First-principles data

rev-vdW-DF2 predicts that Ge3Pb2C3 (P-6m2, hexagonal) has a calculated band gap of 0.00 eV.
HSE12 gives brannerite-type ZnV2O6 (C2/m) (-2% uniaxial strain along [001]) a calculated band gap of 3.99 eV. In the lab, unstrained ZnV2O6 (C2/m) shows a band gap of 2.09 eV (powder, diffuse reflectance).
hybrid DFT (HSE06) predicts that GaCr3Mn2S8 (R-3m, rhombohedral) (remark: not the ground state; doubtful) has a calculated band gap of 1.23 eV.
hybrid DFT (HSE06) predicts that Ta2TiSi2C5 (P3m1) (at 15 GPa) has a calculated band gap of 0.00 eV.
mTASK gives AlInMgTe4 (I-4, tetragonal) a calculated band gap of 2.31 eV.
r2SCAN+D3(BJ) predicts that AuBr3 (P21/c) has a calculated band gap of 0.74 eV.
HSE03 gives NbBaB4 (P6/mmm, hexagonal) (keeping the CaNbB4 lattice) a calculated band gap of 0.00 eV.
PBEsol+DMFT gives Mn2PdGaN (P4/mmm, tetragonal) (keeping the FePdMn2N lattice) a calculated band gap of 0.00 eV.
hybrid DFT (HSE06) gives TiMo4Se8Te2 (P3m1, trigonal) a calculated band gap of 0.00 eV.
LDA (VWN) predicts that Re7V2 (P-3m1, trigonal) (-0.8% (0001) biaxial strain) has a calculated band gap of 0.00 eV.
DFT-PBEsol predicts that RhKSe2 (R-3m, rhombohedral) (-2% strain applied along the [0001] axis) has a calculated band gap of 0.69 eV.
SCAN0 predicts that silicon diselenide (SiSe2) (Ibam, orthorhombic) (+1.5% strain applied along the [100] axis) has a calculated band gap of 3.82 eV. When unstrained SiSe2 (phase not stated) is measured, the band gap is 2.4 eV.